Computed values

tetragonal perovskite PbTiO3 by DFT (PBE) (remark: doubtful: it relaxed to a cell whose proportions differ from the given one's by over 8%) => volume 14.1 Å³ per atom; vs measured: volume 12.63 Å³/atom (diffraction)
orthorhombic Sr2Ge (Pnma) by DFT (PBE) => volume 34.3 Å³ per atom; vs measured: volume 33.67 Å³/atom (diffraction)
Li3NbTeS3 (R3m) by DFT (PBE) => volume 30.2 Å³ per atom
Fe2O3 (R-3c) by DFT (PBEsol) => volume 8.5 Å³ per atom; vs measured: Fe2O3 (C2/c): volume 10.07 Å³/atom (293 K, diffraction)